Simulation summary

indium(I) bromide (space group Cmcm) by HSE06@PBE => computed band gap E$_g$ 1.5 eV; vs experiment: band gap 2.13 eV (single crystal, 2 K, wavelength-modulated absorption)
tetragonal PbTiO3 (space group P4mm) by GLLB-SC => computed band gap E$_g$ 3.1 eV
rock-salt cadmium sulphide (space group Fm$\bar{3}$m), orthorhombic Pmmn starting cell by PBE+D4 => ΔH$_f$ -0.6 eV atom⁻¹; vs experiment: CdS (P63mc): formation enthalpy -144 kJ/mol, or -0.746 eV/atom (298 K)
Mo$_2$Se$_3$Te (space group P3m1), -0.75% (0001) biaxial strain by DFT (LDA) => effective mass of electrons 0.48 m_e
Cs$_2$PbZnBr$_6$ (space group P4/mmm) by PET-OMat-S (machine-learned potential) => lowest zone-center optical phonon frequency (negative if imaginary) -120.0 cm⁻¹
HfVO$_4$ (space group Pc) by DFT-PBEsol => cell volume per atom 11 A^3/atom
BaCo6As4 (space group P-6m2) by DFT-PBE => net spin moment 0.0 μB per atom
Fe$_3$Co$_2$Ni$_2$ (space group Cm) by DFT-PBE (remark: doubtful: it includes the strain energy of another functional's geometry) => ΔH$_f$ 0.0 eV atom⁻¹
Pb$_3$LaTa$_3$O$_{12}$ (space group R3m) by SevenNet-0 (machine-learned potential) => cell volume per atom 14 A^3/atom
GeSi$_7$C$_8$ (space group P3m1) by PET-MAD-S 1.6 (machine-learned potential) => cell volume per atom 11 A^3/atom
alarsite (aluminum arsenate), under uniaxial strain of +1.6% in the [0001] direction by DFT-PBE => cell volume per atom 15 A^3/atom; vs experiment: unstrained AlAsO4 (P3121): volume 13.63 Å³/atom (293 K, diffraction)
Ga$_2$AlPSb$_2$ (space group P3m1), +1.5% (0001) biaxial strain by DFT-r2SCAN => mean density of states in a window of roughly ±0.2 eV centred on E$_F$ 0.034 states/eV per atom, elastic strain energy 4.600 meV per atom, mean biaxial stress (tension positive) 1.870 GPa